With Stillinger-Weber (force field), we obtain for 21R-zinc sulfide (started as R3m (form 1)) an average volume per atom of 19.8 Å3/atom. In the lab, ZnS (8-layer polytype, P63mc) shows a volume of 19.71 Å³/atom (diffraction).
Calculations on Zn$_{2}$SO$_{4}$ (P2/c) (+1.5% biaxial strain in the (001) plane, other dimensions held) with MACE-MPA-0+D3(BJ) (machine-learned potential) yield an energy relative to the unstrained structure of 1.649 meV atom⁻¹ and a mean in-plane normal stress in the tension-positive convention of 1.191 GPa.
With DFT (LDA), we obtain for a two-dimensional crystal of W$_{2}$S$_{3}$Se (remark: doubtful) a valence band maximum below the vacuum level of 5.58 eV.
With rev-vdW-DF2, we obtain for TaNbN$_{2}$ (Imm2) (+3% biaxial strain in the (001) plane) an energy relative to the unstrained structure of 45.90 meV atom⁻¹ and a mean in-plane normal stress in the tension-positive convention of 21.28 GPa.
Calculations on TaNbMo2S8 (Pm) (-3.6% uniaxial strain along [010]) with r²SCAN+D3(BJ) yield a longest Ta bond length in the first coordination shell of 2.467 Å and a ⟨ε$_{⊥}$⟩ of 0.634 %.
Calculations on BaSrTi$_{2}$O$_{6}$ (BST50) (Fm$\bar{3}$m) (at 20 GPa) with DFT-PBEsol yield a CBM effective mass of 0.51 m_0.
With DFT-PBE, we obtain for Ir3Ni3Cd8 (C2/m) (+2.4% biaxial strain in the (010) plane, other dimensions held) a mean distance to the closest neighbouring atom of 2.706 Å, a minimum distance from Ni to its nearest neighbors of 2.566 Å and a longest Ni bond length in the first coordination shell of 3.253 Å.
With WC, we obtain for SrPbRu$_{2}$O$_{6}$ (I$\bar{4}$2m) (-1% biaxial strain in the (110) plane) a density of states within about 0.2 eV of the Fermi energy of 0.614 states/eV per atom, a spin polarisation in the vicinity of the Fermi level of -23.33 % and a maximum local spin moment of 0.887 μB.
Calculations on TiWSi2 (Pmm2) with DFT-r2SCAN yield a formation energy from the elements of -0.26 eV per atom.
Calculations on HfSi$_{5}$N$_{8}$ (Pm) (+3.6% biaxial strain in the (001) plane) with DFT-PBEsol yield an average volume per atom of 11.9 Å3/atom.
With DFT-PBE, we obtain for Fe$_{4}$CoPtNi$_{4}$ (Pm) (+4.5% biaxial strain in the (001) plane) a longest Ni bond length in the first coordination shell of 2.710 Å and a (001) out-of-plane strain of -3.099 %.
With DFT (LDA), we obtain for a two-dimensional crystal of VSnS$_{4}$ (-0.75% biaxial strain in its plane) a density of states within about 0.2 eV of the Fermi energy of 0.518 states/eV per atom and a maximum local spin moment of 0.000 μB.
Calculations on cubic rubidium cadmium fluoride (Pm$\bar{3}$m) (+0.75% shear strain between [001] and [110]) with DFT-PBE yield a CBM effective mass of 0.43 m_0.
With DFT-PBEsol, we obtain for Th2N2Te (I4/mmm) a formation energy from the elements of -1.88 eV per atom.
With PW91, we obtain for PtGe (platinum monogermanide) (F$\bar{4}$3m) (at 4 GPa) an average volume per atom of 21.7 Å3/atom. As measured, PtGe (Pnma) at ambient pressure has a volume of 16.14 Å³/atom (diffraction).
With GFN1-xTB (tight binding), we obtain for NbRu$_{3}$O$_{8}$ (R$\bar{3}$) a G$_{H}$ of 23.83 GPa, a Hill-averaged Young's modulus of 67.79 GPa, an elastic stiffness constant C$_{11}$ of 179.7 GPa, an elastic stiffness constant C$_{12}$ of 116.9 GPa, an elastic stiffness constant C$_{13}$ of 124.2 GPa and an elastic stiffness constant C$_{33}$ of 230.2 GPa.